crystal & space group & case & theory & remark & result & observed \\
\hline
trigonal Nb2TiC3 & P-3m1, #164 & - & vdW-DF2 & - & D(E) averaged from about 0.2 eV below to about 0.2 eV above EF 0.377 states/eV per atom & - \\
rhombohedral ordered In0.5Ga0.5N & R3m, #160 & under uniaxial strain of +0.5% in the [0001] direction & PBEsol & - & polycrystalline shear wave velocity 3.266 km s⁻¹; Debye temperature from elastic constants 457.4 K & - \\
hexagonal ordered Zr0.5Hf0.5N & P-6m2, #187 & - & MACE-MPA-0 (machine-learned potential) & - & E_f -1.75 eV per atom & - \\
cubic Li3Sb & - & under uniaxial strain of -0.8% in the [110] direction & PBEsol & doubtful: the result may have an error that comes from the set-up or the analysis & electron effective mass 0.36 m_0 & - \\
AuCu3-type LaSn3 & - & keeping the LaPb3 lattice & PBEsol & doubtful & average band velocity magnitude at EF 5.679 10⁵ m/s & - \\
AlB2-type NbB2 & P6/mmm, #191 & under uniaxial strain of -1% in the [11-20] direction & r²SCAN & - & D(E) averaged from about 0.2 eV below to about 0.2 eV above EF 0.338 states/eV per atom; average band velocity magnitude at EF 8.436 10⁵ m/s; free-carrier plasma energy averaged over all directions 8.729 eV; mean ρ0 × λ over crystal directions 5.978 10⁻¹⁶ Ω m²; strain energy Es 1.521 meV per atom; σ (uniaxial, tension positive) -5.370 GPa & - \\
tetragonal TiTaNbC3 & I4mm, #107 & - & r²SCAN & - & volume per atom 10.9 Å3/atom & - \\
trigonal HgAs2O6 & P-31m, #162 & - & PBEsol & - & bulk modulus B0 139 GPa & - \\
B1 ZrN & - & - & PET-OMAD-S (machine-learned potential) & - & volume per atom 11.8 Å3/atom & volume = 11.99 Å³/atom (diffraction) \\
trigonal Pb2SnS2Se & P-3m1, #164 & - & rev-vdW-DF2 & - & minimum optical phonon frequency ω_min at the Γ point (imaginary modes negative) 18.74 1/cm & - \\
L1₁-ordered PtCu & - & - & PBEsol & - & D(E) averaged from about 0.2 eV below to about 0.2 eV above EF 0.419 states/eV per atom; average band velocity magnitude at EF 7.490 10⁵ m/s; shear modulus (VRH average) 89.77 GPa; VRH Young's modulus 238.3 GPa; c11 407.5 GPa; c12 163.1 GPa & - \\
tetragonal HfSiSe & P4/nmm, #129 & - & PET-OMAD-S (machine-learned potential) & - & E_f -1.09 eV per atom & - \\